Calculated properties

r2SCAN+rVV10 gives cesium hexachlorogermanate [#225] an average volume per atom of 29.0 Å3/atom. In the lab, it shows a volume of 29.56 Å³/atom (diffraction).